DFT results

When ordered Na1.75Li0.25Se in P-43m is calculated with MACE-MPA-0 (machine-learned potential), the average volume per atom is 25.9 Å³ per atom.
When Ta2W in Fmmm is calculated with PET-OMAD-S (machine-learned potential), the average volume per atom is 16.9 Å³ per atom.
We ran DFT-PBEsol on In4AlP3As2 in R3m and found that its average volume per atom is 25.4 Å³ per atom.
When F2LuSe2Y in R-3m is calculated with PET-MAD-S 1.6 (machine-learned potential), the average volume per atom is 20.5 Å³ per atom.
When B2CoFe3 in Fmm2 is calculated with MACE-MPA-0 (machine-learned potential), the average volume per atom is 8.9 Å³ per atom.
We ran PBE+D3(BJ) on ScSbSTe2 in R3m and found that its average volume per atom is 26.5 Å³ per atom.
When hafnium germanate (HfGeO4) in Cmmm is calculated with DFT-PBE, the average volume per atom is 11.4 Å³ per atom. Experimentally, HfGeO4 (I41/a) has a volume of 10.34 Å³/atom (diffraction).
When CGeSi5Sn in Amm2 is calculated with DFT-PBEsol, the average volume per atom is 17.8 Å³ per atom.
We ran DFT (LDA) on InGaSe2 in R3m and found that its average volume per atom is 25.9 Å³ per atom.
We ran MACE-MPA-0 (machine-learned potential) on C in Fd-3m and found that its average volume per atom is 5.7 Å³ per atom. In the lab, C (Fd-3m) shows a volume of 5.67 Å³/atom (323 K, diffraction).
When GeSiSn in C2/m is calculated with DFT-PBEsol, the average volume per atom is 25.3 Å³ per atom.
We ran DFT-PBEsol on Y2Sc3N5 in Immm and found that its average volume per atom is 12.5 Å³ per atom.
We ran MACE-MPA-0+D3(BJ) (machine-learned potential) on orthorhombic tridymite (silica) in C2221 and found that its average volume per atom is 14.8 Å³ per atom. Experiment gives SiO2 (C2221) a volume of 15.08 Å³/atom (diffraction).
We ran WC on palladium (Pd) in Fm-3m and found that its average volume per atom is 14.7 Å³ per atom. Experiment gives it a volume of 14.75 Å³/atom (diffraction).
We ran DFT-PBEsol on tungsten digermanide (WGe2) in I4/mmm and found that its average volume per atom is 15.0 Å³ per atom.
We ran vdW-DF-cx on Mo12IrRhNi2 in Fm-3 and found that its average volume per atom is 14.7 Å³ per atom.
We ran PET-MAD-S 1.6 (machine-learned potential) on rock-salt scandium bismuthide in Fm-3m and found that its average volume per atom is 27.3 Å³ per atom.
When Nb3W in Fm-3m is calculated with AM05, the average volume per atom is 16.8 Å³ per atom.
We ran PET-OMAD-S (machine-learned potential) on Au2Cu7Zn3 in P321 and found that its average volume per atom is 12.9 Å³ per atom.
When CaSiGe in P3m1 is calculated with DFT-PBE, the average volume per atom is 22.7 Å³ per atom.
We ran DFT (r2SCAN) on B4Ir6LaTh in P6/mmm and found that its average volume per atom is 13.9 Å³ per atom.
We ran PET-OMAD-S (machine-learned potential) on MoW2 in Fmmm and found that its average volume per atom is 15.6 Å³ per atom.
When GaInS3 in R3c is calculated with DFT-PBEsol, the average volume per atom is 19.9 Å³ per atom.
When t-tellurium is calculated with PET-OMat-S (machine-learned potential) (remark: doubtful: it relaxed to a cell whose proportions differ from the given one's by over 8%), the average volume per atom is 35.2 Å³ per atom. Measurements on it find a volume of 33.94 Å³/atom (diffraction).